rigid-ion Morse (force field) gives monoclinic SrCa4O5 (strontium calcium oxide) (space group C2/m) (-0.8% (001) biaxial strain) a volume per atom of 14.1 Å³ per atom.

HISS gives orthorhombic Pt2SeS (space group Fmmm) a volume per atom of 19.9 Å³ per atom.

HSE06 gives trigonal CaInSnH (calcium indium tin hydride) (space group P3m1) a volume per atom of 23.1 Å³ per atom.

r2SCAN predicts that SnGe4Se4Te (space group R3m) (-0.75% biaxial strain in the (0001) plane) has a volume per atom of 25.4 Å³ per atom.

r2SCAN gives rhombohedral CsAcSeTe (space group R3m) (uniaxial strain ε = -0.8% along [0001]) a volume per atom of 42.5 Å³ per atom.

LDA gives tetragonal Hf-V-Al compound HfVAl6 (space group P4/mmm) a volume per atom of 15.3 Å³ per atom.

SevenNet-0 (machine-learned potential) gives Ti5Ga (space group Cmmm) (+3% uniaxial strain along [001]) (remark: doubtful: it relaxed to a cell whose proportions differ from the given one's by over 8%) a volume per atom of 16.7 Å³ per atom.

r²SCAN-L predicts that monoclinic Li5CuO4 (lithium copper oxide) (space group C2/m) has a volume per atom of 9.4 Å³ per atom.

rVV10 gives hexagonal Sc4C2SSe (space group P-6m2) a volume per atom of 16.2 Å³ per atom.

r²SCAN+rVV10 predicts that Ag2MnGeS4 (space group I-4) has a volume per atom of 21.7 Å³ per atom.

SCAN gives TaPd (space group P4/nmm) (-1.6% uniaxial strain along [100]) a volume per atom of 16.1 Å³ per atom.

MACE-MPA-0 (machine-learned potential) gives orthorhombic Ti2Nb2CN3 (space group Amm2) a volume per atom of 10.6 Å³ per atom.

PET-OMat-S+D3(BJ) (machine-learned potential) predicts that chalcostibite CuSbS2 (space group Pnma) (-1.2% (100) biaxial strain) has a volume per atom of 19.7 Å³ per atom. Experimentally, unstrained CuSbS2 (Pnma) has a volume of 20.70 Å³/atom (diffraction).

AM05 predicts that hexagonal AuCuSc2O4 (gold copper scandium oxide) (space group P-6m2) (at p = 4 GPa) has a volume per atom of 12.8 Å³ per atom.

PET-OMat-S (machine-learned potential) predicts that rhombohedral InGaAs2 (indium gallium arsenide) (space group R-3m) has a volume per atom of 27.3 Å³ per atom.

BEEF-vdW gives monoclinic HfTaPdSi2 (hafnium tantalum palladium silicide) (space group Cm) a volume per atom of 16.0 Å³ per atom.